First-principles data

Crystal; Space group; System; Theory; Remark; Result; observed
triclinic MgHg5SeTe5; P1, no. 1; P atom occupying a Te lattice site (PTe) (site 2 of 5), 1 of 15 replaced; DFT-HSE06; -; computed gap between filled and empty levels 0.000 eV; -
orthorhombic Ag4Al3; Immm, no. 71; -; MACE-MPA-0 (machine-learned potential); -; formation energy -0.07 eV/atom; -
orthorhombic neodymium scandate; Pnma, no. 62; -; DFT-HSE06; -; computed band gap 5.43 eV; NdScO3 (Pnma): optical gap = 5.52 eV (extrapolated as a direct edge, at an unstated temperature, by spectroscopic ellipsometry, on a film)
tetragonal Pt3Ni2Au; P4/mmm, no. 123; (110) facet, 5.8 Å thick; DFT (LDA); doubtful: it includes the strain energy of another functional's geometry; surface energy 2.60 J/m2; -